PW91 gives trigonal Al1 In4 N6 Sb1 [P3m1] (cell parameters taken from In4GaAlN6) a theoretical band gap Eg of 0.00 eV.
r2SCAN+rVV10 predicts that Zr2PtS2Se4 [P3m1] has a theoretical band gap Eg of 0.21 eV.
WC gives rhombohedral Al1 Ga2 In1 O6 [R3] a theoretical band gap Eg of 2.62 eV.
HSE06@PBE predicts that trigonal Cd1 S2 Zn1 [P3m1] has a theoretical band gap Eg of 2.29 eV.
PW91 predicts that orthorhombic Ag12 Sb1 Sn3 [Pmm2] has a theoretical band gap Eg of 0.00 eV.
HSEsol predicts that D019 Ti3Ga has a theoretical band gap Eg of 0.00 eV.
GLLB-SC predicts that high quartz (silicon dioxide) (biaxially strained by -1% in the (0001) plane) has a theoretical band gap Eg of 9.61 eV. Measurements on unstrained SiO2 (hexagonal, P3121) find a band gap of 8.9 eV (direct).
DFT-PBEsol gives rhombohedral C5 Ti8 [R-3m] ((11-20) plane strained biaxially by +1%, remaining dimensions unchanged) a theoretical band gap Eg of 0.00 eV.
DFT-PBEsol predicts that cubic Al4 La3 O12 Y1 [Im-3m] has a theoretical band gap Eg of 3.26 eV.
DFT-PBEsol predicts that cubic Mn4 Ni3 Pd1 [Im-3m] has a theoretical band gap Eg of 0.00 eV.
HSE06@PBE gives rhombohedral indium sulphide (In2S3) [R-3m] (biaxially strained by +0.75% in the (0001) plane) a theoretical band gap Eg of 1.20 eV. When unstrained In2S3 (β, I41/amd) is measured, the band gap is 2.0 eV.
PBE0@PBE gives Ge3Si7 [Cm] (+4.5% shear strain between [001] and [010]) a theoretical band gap Eg of 1.26 eV. Experiment gives Si0.70Ge0.30 (alloy, amorphous) an optical gap of 1.5 eV (film, hydrogenated amorphous alloy).
PBE+rVV10L predicts that rhombohedral Pb4 S4 Se1 Sn1 [R3m] (remark: doubtful: the gap is so narrow that the bands may be crossed or inverted) has a theoretical band gap Eg of 0.13 eV.
GLLB-SC gives monoclinic Hf3 O8 Si1 [C2/m] a theoretical band gap Eg of 5.54 eV.
DFT-PBE predicts that hexagonal Hf1 Mn6 Sn6 [P6/mmm] (biaxially strained by +0.75% in the (0001) plane) has a theoretical band gap Eg of 0.00 eV.
GW (G0W0@PBE) gives trigonal zinc silicon nitride (ZnSiN2) [P3m1] a theoretical band gap Eg of 1.54 eV.
GW (G0W0@PBE) gives HfZrO4 [P-4m2] (+2.4% biaxial strain in the (001) plane) a theoretical band gap Eg of 5.31 eV.
hybrid DFT (HSE06) gives CuAu-ordered copper indium diselenide (uniaxial [001] strain of +2%) a theoretical band gap Eg of 0.58 eV. As measured, unstrained CuInSe2 (chalcopyrite, I-42d) has a band gap of 1.04 eV.
PBE0@PBE predicts that monoclinic Al3 As1 In5 P7 [Cm] (biaxially strained by +3% in the (001) plane) has a theoretical band gap Eg of 2.43 eV.
DFT-PBEsol predicts that MgSnN2 [P3m1] (at 20 GPa) (remark: doubtful: the gap is so narrow that the bands may be crossed or inverted) has a theoretical band gap Eg of 0.11 eV. In the lab, MgSnN2 (alloy, Fm-3m) at ambient pressure shows a band gap of 2.3 eV.
SCAN gives InVP2Br2 [P-6m2] (+0.5% biaxial strain in the (0001) plane) a theoretical band gap Eg of 0.00 eV.
DFT (r2SCAN) gives monoclinic Ge2 Sb2 Se5 [Cm] (remark: doubtful: the gap is so narrow that the bands may be crossed or inverted) a theoretical band gap Eg of 0.13 eV.
DFT (LDA) predicts that hexagonal boron nitride (BN) [P63/mmc] ((0001) plane strained biaxially by +2%, remaining dimensions unchanged) has a theoretical band gap Eg of 3.28 eV. As measured, unstrained BN (hexagonal, P63/mmc) has a band gap of 6.0 eV (direct).
HSE06@PBE predicts that ε-Bi2O3 [Pccn] (-0.5% biaxial strain in the (100) plane) has a theoretical band gap Eg of 3.30 eV. Experimentally, unstrained Bi2O3 (β) has a band gap of 2.75 eV (powder, particles about 150 nm).
DFT-PBE predicts that trigonal La1 Y1 [P3m1] (+2.25% shear, axes [1-100] and [11-20]) has a theoretical band gap Eg of 0.00 eV. As measured, unstrained La1 Y1 (phase not stated) has a band gap of 0 eV (a metal, no gap).
HSEsol predicts that tetragonal barium aluminum tantalate (Ba2AlTaO6) [P4/mmm] has a theoretical band gap Eg of 2.14 eV.
TPSS predicts that rock-salt SnTe [Fm-3m] (remark: doubtful: the gap is so narrow that the bands may be crossed or inverted) has a theoretical band gap Eg of 0.08 eV. When it is measured, the band gap is 0.3 eV (0 K).
HSE06@PBE gives a sheet of Ge2SSe (-2.4% biaxial strain in its plane) a theoretical band gap Eg of 1.32 eV.
PBE+D3(BJ) gives CaSn2ZnO4 [P4mm] a theoretical band gap Eg of 1.56 eV.
DFT-PBEsol predicts that orthorhombic Mn1 Nb1 [Cmmm] (cell parameters taken from WMn) has a theoretical band gap Eg of 0.00 eV.
HSE06@PBE predicts that rhombohedral In2 S1 Se1 [R3m] has a theoretical band gap Eg of 0.94 eV.
DFT (r2SCAN) predicts that MgS [P63mc] has a theoretical band gap Eg of 4.06 eV.